DFT results

Compound & Space group & Case & Functional & Result & experimental value \\
\hline
EuCd$_2$P$_2$ & P$\bar{3}$m1 & - & HSEsol & net magnetization 1.4 μB/atom & saturation moment per atom = 1.38 μB (trigonal CaAl2Si2-type, 1.8 K, magnetometry) \\
c-ZrO$_2$ & - & - & LAK & calculated bandgap energy 3.9 eV & band gap = 5.8 eV (cubic fluorite, indirect) \\
La$_2$ZrS$_5$ & Pnma & - & vdW-DF-cx & a-axis length 11.312 Å; b-axis lattice constant 8.215 Å; c lattice constant 7.323 Å & a = 11.478, b = 8.201, c = 7.38 Å (100 K, diffraction, on the paper's own axes) \\
orthorhombic InVO$_4$ & - & - & AM05 & c$_{33}$ 139 GPa; c$_{44}$ 44.5 GPa; c$_{66}$ 35.1 GPa & - \\
Tl$_4$Nb$_2$S$_{11}$ & P$\bar{1}$ & on the r2SCAN+rVV10 structure & G0W0 and the Bethe-Salpeter equation, for the lowest exciton, which may be dark or indirect & calculated optical band gap 1.81 eV & - \\
CdCl2-type NiI$_2$ & - & - & PBE+U & V/N 36 Å³/atom & - \\
Ta$_3$N$_5$ & Cmcm & - & MS2 & V/N 13 Å³/atom & volume = 12.82 Å³/atom (diffraction) \\
tetragonal TlInSe2 & I4/mcm & - & r2SCAN+D3 & a-axis length 8.080 Å; c lattice constant 6.862 Å & a = 8.075 Å \\